Mn₂FeOF₅ [P-42₁m, tetragonal] by r2SCAN+U -> max. AM spin splitting 0.41 eV, avg. altermagnetic splitting ΔE_avg 0.083 eV, energy gain of the most stable altermagnetic configuration over the lowest non-altermagnetic one 1.5 meV per magnetic atom
Pa₂O₄S [R-3m, rhombohedral] by r2SCAN+rVV10 -> mass per unit volume 8.13 g/cm3, decomposition energy ΔE_d (compound minus competing phases) 30 meV per atom, cohesive energy of the solid 7.46 eV/atom
NaScV₃O₅ [P2/m, monoclinic] by r2SCAN+U -> mass per unit volume 4.68 g/cm3, decomposition energy ΔE_d (compound minus competing phases) 21 meV per atom
ScB₂C [Cmmm, orthorhombic] by a learned potential -> energy above this crystal of the lowest-lying other polymorph found in a search (ML potential only, both structures optimized) -67 meV per atom
SrP2N4 [Cm] by r²SCAN -> net magnetization 0.0 μB per atom
trigonal tellurium by PBE -> net magnetization 0.0 μB per atom
Pd₂SbTe [P-6m2, hexagonal] by r²SCAN -> mass per unit volume 9.03 g/cm3, decomposition energy ΔE_d (compound minus competing phases) 7 meV per atom, cohesive energy of the solid 3.65 eV/atom, density of states at the Fermi level 0.49 per eV per atom
CaMgV₂O₄ [R-3m, rhombohedral] by r²SCAN -> formation energy from the elements -2.6 eV/atom
BaSmFe₂O₅ [P4/mmm, tetragonal] by r2SCAN+U -> formation energy from the elements -2.6 eV/atom
CaZnAl [Pnma] by r²SCAN -> net magnetization 0.0 μB per atom
Nb₄ReOs₃ [Im-3m, cubic] by PBE -> formation energy from the elements -0.2 eV/atom
Ca3Y2Hf3O12 [P1] by HSE06 -> calculated smallest direct gap 6.08 eV
manganese selenate [Cmcm, orthorhombic] by PBEsol+DMFT at 600 K, paramagnetic -> largest DMFT instantaneous on-site magnetic moment (z component) 4.86 Bohr magnetons, largest dynamically screened local magnetic moment along a single axis in the paramagnetic phase (DMFT) 4.8 Bohr magnetons
Hf9Mo4B [P63/mmc] by r²SCAN -> average volume per atom 19 A^3/atom; vs experiment: volume 19.27 Å³/atom (diffraction)
LuAlSe₃ [Pnma, orthorhombic] by HISS -> calculated bandgap energy E_g from HISS 3.39 eV, calculated E_g^dir − E_g (HISS) 0.00 eV
Sr2ScOsO6 [P21/c] by r2SCAN+rVV10 -> net magnetization 0.0 μB per atom